Computed values

At the DFT-r2SCAN level, ordered MnGe$_{0.5}$Sn$_{0.5}$ in P4/mmm, no. 123 (remark: not the ground state) shows a net spin moment of 1.3 μ_B/atom.
At the rVV10 level, C$_{18}$H$_4$Cl$_4$N$_4$S$_4$ in P-1, no. 2 shows a mean atomic volume of 13 Å³ per atom. Experimentally, it has a volume of 13.47 Å³/atom (93 K, diffraction).
According to r2SCAN+D4, C$_{16}$H$_{11}$IS in P1, no. 1 has a mean atomic volume of 11 Å³ per atom.
According to DFT-PBEsol, cubic SrVO3 in Pm-3m (+1% uniaxial strain along [110]) has a density of states within about 0.2 eV of the Fermi energy of 0.320 states/eV per atom, a spin polarisation in the vicinity of the Fermi level of 10.48 %, an energy difference ΔE with respect to the unstrained lattice of 0.944 meV/atom and an applied uniaxial stress (σ > 0 for tension) of 2.894 GPa.
At the revTPSS level, Zr2S3Se in Pm shows an average electron effective mass of 0.57 mₑ.
According to PET-MAD-S 1.6+D3(BJ) (machine-learned potential), GaIn$_3$As$_3$Sb in Cm, no. 8 has a Debye temperature from elastic constants of 233.3 K.
According to rMS-RPBEl, hexagonal close-packed nickel (+0.75% shear strain between [0001] and [1-100]) has a net spin moment of 0.7 μ_B/atom. In the lab, unstrained Ni (fcc, Fm-3m) shows a saturation moment per atom of 0.6 μB.
According to DFT (LDA), FeCo in Cmme, no. 67 has a net spin moment of 2.0 μ_B/atom. In the lab, FeCo (CsCl type (B2), Pm-3m) shows a saturation moment per atom of 2.35 μB (atomically ordered).
At the DFT-PBEsol level, VNi in Amm2 shows a mean atomic volume of 12 Å³ per atom.
At the DFT-r2SCAN level, V$_2$B in I4/mcm, no. 140 (at 10 GPa) shows a volumetric strain of -3.584 %.
According to DFT-r2SCAN, Ga$_4$Ca$_3$Si$_2$ in C2/m, no. 12 (+2% uniaxial strain along [100]) has a maximum first-shell Ga–neighbour separation r$_{max}$ of 2.417 Å and an avg. transverse strain ε$_T$ of -0.340 %.
At the WC level, AgIrHf in Cmcm, no. 63 (on the lattice of HfIrCu) shows a theoretical band-gap energy of 0.0 eV.
According to DFT-HSE06, Fe$_8$Pd$_2$CoMn in I4mm, no. 107 has a density of states within about 0.4 eV of the Fermi energy of 0.380 states/eV per atom, a spin polarisation in the vicinity of the Fermi level of -46.01 % and a maximum local spin moment of 4.124 μ_B.
According to DFT-PBEsol, Mn$_2$VSi in P4/mmm, no. 123 (+3% biaxial strain in the (001) plane, other dimensions held) has a M$_{orb}$ for the most magnetic atomic species of 0.013 μ_B, an energy difference ΔE with respect to the unstrained lattice of 33.87 meV/atom and an avg. in-plane stress (+ = tension) of 15.65 GPa.
According to DFT-r2SCAN, ScLuCs$_2$S$_4$ in R-3m, no. 166 has a Debye temperature from elastic constants of 279.3 K.
According to DFT-PBEsol, WC-type zirconium monotelluride has a mean atomic volume of 23 Å³ per atom. Experimentally, it has a volume of 23.68 Å³/atom (diffraction).
According to WC, hcp Fe in P63/mmc has a density of states within about 0.2 eV of the Fermi energy of 1.173 states/eV per atom and an avg. Fermi velocity v$_F$ of 3.698 10⁵ m/s.
According to HSE12, Al$_3$PtNi$_4$ in P4/mmm, no. 123 has a density of states within about 0.2 eV of the Fermi energy of 0.246 states/eV per atom.
At the DFT-HSE06 level, Li$_2$BaSi in P6$_3$/mmc, no. 194 shows a theoretical band-gap energy of 0.0 eV.
At the r2SCAN+D3(BJ) level, monoclinic ordered Sc2S0.5Se0.5Te2 in Cm shows a mean atomic volume of 27 Å³ per atom.
According to DFT-PBEsol, MoNi3 in Pmmn has an a-axis length of 4.180 Å, a cell parameter along the b axis of 4.966 Å, a c-axis length of 4.406 Å, a ρ of 9.879 g/cm3 and an average distance from each atom to its closest neighbor of 2.476 Å. Experiment gives it a = 5.06 Å (oP8, on the paper's own axes).
At the DFT (LDA) level, Pd4Cu3Ge in I4/mmm (remark: doubtful: it includes the strain energy of another functional's geometry) shows a heat of formation of -0.2 eV atom⁻¹.
At the vdW-DF-cx level, In$_2$AuPt$_{11}$Sc$_2$ in I4/mmm, no. 139 shows a density of states within about 0.4 eV of the Fermi energy of 0.539 states/eV per atom.
At the rVV10 level, C$_4$H$_3$BrN$_2$ in P2$_1$/c, no. 14 (at 2 GPa) shows a hole conductivity effective mass (directional harmonic mean) of 1.587 mₑ.